CaBe2O3 (Cmc2_1)
functional: r²SCAN
bulk modulus: 156 GPa

LuSnGe (Cmcm)
functional: r²SCAN
bulk modulus: 75 GPa

Li2ZnGe (P6_3/mmc)
functional: r²SCAN
bulk modulus: 47 GPa

K2CuBe3P3 (P6_3mc)
functional: r2SCAN+rVV10
bulk modulus: 60 GPa

GdTa2BeB5 (P6_3/mmc)
functional: r²SCAN
bulk modulus: 235 GPa

SrCo2V2O8 (I4_1cd)
functional: r2SCAN+U
bulk modulus: 94 GPa

Na2SnCl4 (Imma)
functional: r²SCAN
bulk modulus: 21 GPa

Rb4PdC16Cl6 (Cm)
functional: r2SCAN+rVV10
bulk modulus: 58 GPa

CuBr-IV (P4/nmm)
functional: r2SCAN+rVV10
bulk modulus: 25 GPa
experiment: CuBr (F-43m): bulk modulus = 36.6 GPa (powder, high-pressure neutron diffraction)

YMgCu4 (F-43m)
functional: GGA-PBE
bulk modulus: 93 GPa

Ag2HgSnS4 (I-42m)
functional: r2SCAN+rVV10
bulk modulus: 61 GPa

Al5CrO6(OH)6 (Cm)
functional: r2SCAN+U
bulk modulus: 108 GPa